| Formula | Symmetry | System | observed | Theory | Remark | Result |
|---|---|---|---|---|---|---|
| Mo2N | No. 136 | - | Mo2N (phase not stated): formation enthalpy -19.5 kcal/mol (298.15 K, combustion calorimetry) | r2SCAN-L | - | formation energy per atom -0.3 eV per atom |
| ScSb3Se6 | No. 166 | - | - | r2SCAN+rVV10 | - | a 3.988 Å; lattice constant c 115.9 Å; theoretical density 5.520 g/cm³; average nearest-neighbor distance 2.778 Å; shortest Sc–neighbor distance in the first coordination shell 2.630 Å; d_max from Sc to its first coordination shell 2.871 Å |
| ZnMgCaSi2 | No. 119 | on the lattice of CaAgZnSi2 | - | r2SCAN | - | DOS near E_F (about ±0.2 eV) 0.233 states/eV per atom; Voigt–Reuss–Hill shear modulus 46.07 GPa; VRH-averaged elastic modulus E 116.5 GPa; elastic stiffness coefficient c11 139.6 GPa; elastic stiffness coefficient c12 46.12 GPa; elastic stiffness coefficient c13 52.12 GPa |
| C7H6N2 | No. 4 | - | volume 9.55 Å³/atom (110 K, diffraction) | PET-OMAD-S+D3(BJ) (machine-learned potential) | - | average volume per atom 9 A^3/atom |
| Fe3B | No. 62 | -1% biaxial strain in the (010) plane | - | HSE06 | - | DOS near E_F (about ±0.4 eV) 0.237 states/eV per atom; electron spin polarization in an energy window around E_F -21.94 %; highest spin magnetic moment among all atomic sites 2.900 Bohr magnetons |
| Ag5Pt | No. 12 | - | - | SevenNet-0 (machine-learned potential) | without LO-TO splitting | maximum zone-center phonon frequency (no LO-TO splitting) 163 cm-1 |
| beta-Pt2Si | - | - | Pt2Si (I4/mmm): volume 15.49 Å³/atom (diffraction) | PBEsol | - | average volume per atom 14 A^3/atom |
| CaVMnP2 | I-4m2 | - | - | HSE06 | doubtful: it includes the strain energy of another functional's geometry | formation energy per atom -0.8 eV per atom |